Simulation summary

crystal & symmetry & case & theory & remark & result & measured \\
\hline
tetragonal Ti4NbGa3 & I4/mcm, no. 140 & - & SevenNet-0 (machine-learned potential) & - & volume per atom 16.7 Å³/atom & - \\
tetragonal AgSn4(101) surface & P4/nbm, no. 125 & t_film = 6.6 Å & DFT (PBEsol) & - & vacuum work function 4.15 eV & - \\
orthorhombic Ag12InAu3 & Fmm2, no. 42 & - & DFT (PBEsol) & - & density of states within about 0.4 eV of the Fermi energy 0.266 states/eV per atom; enthalpy of mixing ΔH_mix from the Pmmn end members Ag3In and Ag3Au -2.708 meV per atom & - \\
orthorhombic Ru3CuAl6 & Amm2, no. 38 & - & MACE-MPA-0 (machine-learned potential) & without LO-TO splitting & highest phonon wavenumber at q = 0 (without LO–TO splitting) 379 cm^-1 & - \\
tetragonal Li2BaGeO4(100) surface & I-42m, no. 121 & t_film = 5.4 Å & DFT (r2SCAN) & - & VBM depth below vacuum 5.69 eV & - \\
tetragonal Na2HgSnSe4 & I-4, no. 82 & - & PET-OMAD-S (machine-learned potential) & - & volume per atom 30.4 Å³/atom & - \\
hexagonal Th7Te12 & P-6, no. 174 & neutral tellurium monovacancy (site 1 of 4), supercell size: 38 atoms & DFT (PBEsol) & - & density of states within about 0.4 eV of the Fermi energy 0.528 states/eV per atom & - \\
trigonal BaAlAs2O8 & P-3m1, no. 164 & - & MACE-MPA-0 (machine-learned potential) & - & bulk modulus K 69 GPa & - \\
orthorhombic InAl2Sb3(010) surface & Imm2, no. 44 & t_film = 13.3 Å & DFT (LDA) & - & VBM depth below vacuum 4.75 eV & - \\
cubic RhPd3 & Pm-3m, no. 221 & neutral antisite palladium on the rhodium sublattice, supercell size: 32 atoms & DFT (r2SCAN) & - & density of states within about 0.4 eV of the Fermi energy 1.598 states/eV per atom & - \\
orthorhombic Sr2OTe(010) surface & Cmcm, no. 63 & t_film = 14.6 Å & DFT (r2SCAN) & - & conduction band minimum below the vacuum level 1.24 eV & - \\
monoclinic Sb6S4Te5 & C2/m, no. 12 & - & HISS+SOC & - & calculated Eg (direct) 0.746 eV & - \\
rhombohedral Ba2Au3 & R-3m, no. 166 & - & r²SCAN+SOC & - & heat of formation -0.77 eV per atom & - \\
Li2CdGeO4 & Pmn21 & Hg substituting for Cd, 1 in 4 & LAK & - & strong-absorption edge at α = 10 × 10⁴ cm⁻¹ 3.750 eV; reflectance R at λ = 589 nm 9.447 %; index of refraction at 589 nm 1.887; 589 nm extinction coefficient 0.000; index of refraction at 193 nm 1.737; 193 nm extinction coefficient 0.516 & - \\
V3CrMn & C2/c & Cu substituting for Mn, 1 in 6 & DFT (r2SCAN) & - & unit cell dimension a 4.090 angstrom; unit-cell edge length b 14.60 angstrom; c-axis length 4.085 angstrom; avg. dopant–NN distance (8 neighbors) 2.543 angstrom; ΔV/V (per-atom volumes) 0.595 % & - \\
rhombohedral PdPt2Sb2(10-11) surface & R-3m, no. 166 & t_film = 10.3 Å & SG4 & doubtful: it includes the strain energy of another functional's geometry & γ_surf 1.13 J/m^2 & - \\
rhombohedral Mg4Au2Sn & R-3m, no. 166 & lead dopant on a tin site, 1 of 4 replaced & DFT (r2SCAN) & - & unit cell dimension a 4.642 angstrom; c-axis length 23.65 angstrom; avg. dopant–NN distance (14 neighbors) 3.201 angstrom; ΔV/V (per-atom volumes) 0.782 % & - \\
A15 Nb3Ga & Pm-3n & - & DFT (r2SCAN) & - & volume per atom 17.2 Å³/atom & volume = 17.21 Å³/atom (diffraction) \\
Y6Ni6AlGa2 & Immm & - & PET-OMat-S (machine-learned potential) & - & volume per atom 18.7 Å³/atom & - \\
monoclinic Mn3Fe9CoNi2 & Cm, no. 8 & - & MACE-MPA-0 (machine-learned potential) & - & heat of formation 0.09 eV per atom & - \\
CdSnCl6 & R-3 & (11-20) surface, 9.4 Å film & optB86b-vdW & - & VBM depth below vacuum 7.66 eV & - \\
ZrAu2Ga & Fm-3m & - & PBEsol+SOC & - & heat of formation -0.49 eV per atom & - \\
ScTi3 & Pmmn & neutral Sc-on-Ti antisite (site 1 of 2), 32-atom cell, Ti-rich & MACE-MPA-0 (machine-learned potential) & - & E_f 0.05 eV & - \\
cubic HfTiCr4 & F-43m, no. 216 & neutral antisite chromium on the hafnium sublattice, supercell size: 24 atoms & hybrid DFT (HSE06) & - & density of states within about 0.4 eV of the Fermi energy 0.419 states/eV per atom & - \\
rhombohedral Sc2Te3(11-20) surface & R-3, no. 148 & t_film = 14.1 Å & hybrid DFT (HSE06) & - & mean distance to the closest neighbouring atom 2.846 angstrom; distance between the top and bottom atomic planes of the slab 13.79 angstrom; separation of the closest pair of atoms 2.736 angstrom & - \\
monoclinic LaY2Fe4Ni5 & C2, no. 5 & - & MACE-MPA-0 (machine-learned potential) & - & transverse sound velocity vt of the polycrystalline aggregate 2.488 km/s; Debye temperature from elastic constants 333.0 K & - \\
CuZnP2O7 & C2 & F substituting for O (site 1 of 4), 1 in 28 & DFT (r2SCAN) & - & energy of substitution 0.73 eV & - \\
tetragonal Cs2AuMnBr6 & I4/mmm, no. 139 & - & DFT (r2SCAN) & - & average electron effective mass 0.20 m_0 & - \\
Nb4WGe3 & I4/mcm & - & PET-OMat-S (machine-learned potential) & - & bulk modulus K 185 GPa & - \\
tetragonal HgZn4Te5 & I-4m2, no. 119 & sulfur dopant on a tellurium site (site 1 of 3), 1 of 25 replaced & PET-OMat-S+D3(BJ) (machine-learned potential) & - & energy of substitution -0.64 eV & - \\
cubic ScTiIrNi & F-43m, no. 216 & platinum dopant on a nickel site, 1 of 8 replaced & HISS & - & density of states within about 0.4 eV of the Fermi energy 0.496 states/eV per atom & - \\
CdZnSnSe4 & I-4 & Nb substituting for Sn, 1 in 5 & hybrid DFT (HSE06) & - & unit cell dimension a 5.875 angstrom; c-axis length 11.30 angstrom; avg. dopant–NN distance (4 neighbors) 2.460 angstrom; ΔV/V (per-atom volumes) 0.254 % & - \\